DFT results

Sr2Pd2Mn2SiGe3 (C2) by r²SCAN -> net magnetic moment μ 0.72 μB/atom
Co2PdAl3 (P-3m1) by LDA (VWN) -> net magnetic moment μ 0.12 μB/atom
NiWF6 (R-3) by BEEF-vdW -> net magnetic moment μ 0.00 μB/atom
SrNi (P63/mmc), on the lattice of BaNi by PBEsol+SOC -> net magnetic moment μ 0.04 μB/atom
CsFeF6 (R-3m) by B1WC -> net magnetic moment μ 0.38 μB/atom
MgNiPtZn (F-43m), on the lattice of MgIrPtZn by r²SCAN (remark: doubtful: the cells may be in different spin or electronic states, so their differences needn't come from the stated change) -> net magnetic moment μ 0.08 μB/atom
Fe2CoPb (F-43m) by DFT-LDA -> net magnetic moment μ 1.57 μB/atom
L12 PtNi3 (Pm-3m), +2% biaxial strain in the (110) plane, other dimensions held by SCAN -> net magnetic moment μ 0.75 μB/atom; vs measured: unstrained PtNi3 (Cu3Au type (L1_2), ordered, Pm-3m): saturation moment per atom 0.38 μB (annealed, ordered; extrapolated to 0 K)
D03 Fe3Si, -2.4% uniaxial strain along [001], other dimensions held by MVS -> net magnetic moment μ 1.75 μB/atom; vs measured: unstrained Fe3Si (D0_3, Fm-3m): saturation moment per atom 1.15 μB (polycrystal, 300 K, MPMS magnetometry)
MgMn2P2 (P-3m1) by LDA+U -> net magnetic moment μ 0.31 μB/atom
Mo2SSe2Te (P3m1), on the lattice of Sn2SSe2Te by HSE -> net magnetic moment μ 0.69 μB/atom
Ca2Rh3Co (R-3m) by MGGAC -> net magnetic moment μ 0.35 μB/atom
FeCo4Mn (P6/mmm), -1.2% uniaxial strain along [0001] by OFR2 (remark: doubtful) -> net magnetic moment μ 0.69 μB/atom
Ru2Co3Ag (P4/mmm) by MS2 -> net magnetic moment μ 0.93 μB/atom
LiBa2TiO6 (Fm-3m), on the lattice of LiBa2RuO6 by vdW-DF-C09 (remark: doubtful: a missing or small moment may come from starting with too little spin, or none) -> net magnetic moment μ 0.00 μB/atom
NiRu (Pm-3m), on the lattice of NiMn by HISS -> net magnetic moment μ 1.61 μB/atom
CrGa2O4 (P-3m1) by DFT-LDA -> net magnetic moment μ 0.49 μB/atom
CuC2N2Se2 (P-1), on the lattice of CuC2N2S2 by HSE06+D3(BJ) -> net magnetic moment μ 0.14 μB/atom
Au2MnGeS4 (I-4) by HLE17 -> net magnetic moment μ 0.00 μB/atom
MnFeNiGa (F-43m), at 10 GPa by DFT-LDA -> net magnetic moment μ 1.00 μB/atom; vs measured: MnFeNiGa (F-43m) at ambient pressure: saturation moment per atom 0.8625 μB (5 K, SQUID magnetometry)
SbFeO3 (Pm) by BLYP (remark: not the ground state) -> net magnetic moment μ 0.99 μB/atom
Mn3ZnS2Te2 (Pm), +3.6% shear strain between [001] and [010] by BLYP+U -> net magnetic moment μ 0.00 μB/atom
VFeRhPt (Pmmm), +0.5% uniaxial strain along [001] by GGA-PBEsol (remark: doubtful) -> net magnetic moment μ 0.43 μB/atom
VMnFeSn (F-43m), on the lattice of TaMnFeSn by GGA-PBEsol -> net magnetic moment μ 0.00 μB/atom
Zr2VN3 (Immm) by PBEsol+SOC -> net magnetic moment μ 0.24 μB/atom
SrVF6 (R-3m), +1% biaxial strain in the (11-20) plane by r²SCANh -> net magnetic moment μ 0.12 μB/atom
VFeSb (P63/mmc), -1.5% uniaxial strain along [1-100] by MS-PBEl (remark: doubtful) -> net magnetic moment μ 0.50 μB/atom
Sc2Ti3Ir (R-3m) by revTPSS -> net magnetic moment μ 0.55 μB/atom
Fe6SbSi (P4/mmm) by SOGGA11 -> net magnetic moment μ 1.37 μB/atom
Ti2Te (P63/mmc), on the lattice of Pt2Te by SOGGA -> net magnetic moment μ 0.47 μB/atom
Sr2Cr2OSe2F2 (I4/mmm), at 12 GPa by GGA-PBEsol -> net magnetic moment μ 0.37 μB/atom
Pd6FeCoAg4 (I4/mmm) by r²SCAN+rVV10 (remark: not the ground state) -> net magnetic moment μ 0.54 μB/atom